Calculated properties

crystal  space group  system  functional  remark  result  experiment
In2AsSb  No. 115  neutral Sb vacancy, 32-site supercell, all Δμ = 0 relative to the elemental phases  DFT (r2SCAN)  -  formation energy 2.30 eV  -
WC-type TaC  P-6m2  Ti substituting for Ta, 1 in 18  DFT (r2SCAN)  -  density of states within about 0.4 eV of the Fermi level 0.696 states/eV per atom  -
CdZnO2  No. 156  -  DFT-PBE  -  volume 14.6 Å³/atom  -
hcp Fe  P63/mmc  (0001) surface, 21.1 Å film  DFT (LDA)  doubtful  theoretical band gap 0.00 eV  bulk Fe (Im-3m): band gap 0 eV (a metal, no gap)
BAs  -  Ge-for-As substitution in a sheet, substitution level 1/16  PBE+D3  -  theoretical widest gap near the Fermi level 0.538 eV; theoretical gap between filled and empty levels 0.000 eV  -
alpha-Zr  P63/mmc  (0001) surface, 12.8 Å film  optB88-vdW  -  work function 3.78 eV  Zr (P63/mmc): work function 4.05 eV (thermionic)
scheelite-type PbWO4  No. 88  (0 0 1)-oriented surface, t_film = 9.2 Å  DFT-PBE  -  ionization potential 7.26 eV  -
rutile VO2  -  (0 0 1)-oriented surface, t_film = 6.8 Å  DFT-PBEsol  doubtful: it includes the strain energy of another functional's geometry  surface energy 1.50 J/m2  -
Pd2PtCo3O6  No. 12  -  DFT-PBE  doubtful: it includes the strain energy of another functional's geometry  formation energy -0.85 eV/atom  -
Sc2In2AlGaN6  No. 25  -  DFT-PBE  -  lattice constant a 3.153 Å; lattice constant b 4.565 Å; lattice constant c 9.433 Å  -
InGaTeSe  -  sheet  DFT-PBEsol  -  mean distance to the nearest neighbour 2.601 Å; height between the outermost atoms 5.441 Å; lattice constant a 4.020 Å; lattice constant b 6.926 Å; mean distance from Se to its 3 nearest neighbours 2.573 Å; mean distance from Te to its 3 nearest neighbours 2.736 Å  -
quartz (SiO2)  No. 154  (0001)-oriented surface, t_film = 9.1 Å  DFT (r2SCAN)  -  electron affinity 4.29 eV  SiO2 (phase not stated): electron affinity 0.9 eV
HfZrTi2N4  No. 47  -  DFT-PBEsol  -  density of states within about 0.4 eV of the Fermi level 0.392 states/eV per atom  -
SiSeS  No. 24  -  PET-OMat-S (machine-learned potential)  -  formation energy -0.52 eV/atom  -
PdAu2  No. 139  (0 0 1)-oriented surface, t_film = 18.1 Å  DFT-PBE  -  theoretical band gap 0.00 eV  -
CdHgZnTe3  No. 5  -  DFT (r2SCAN)  -  lattice constant a 6.393 Å; lattice constant b 19.36 Å; lattice constant c 4.519 Å; density 6.385 g/cm³; mean distance to the nearest neighbour 2.752 Å; mean distance from Zn to its 4 nearest neighbours 2.680 Å  -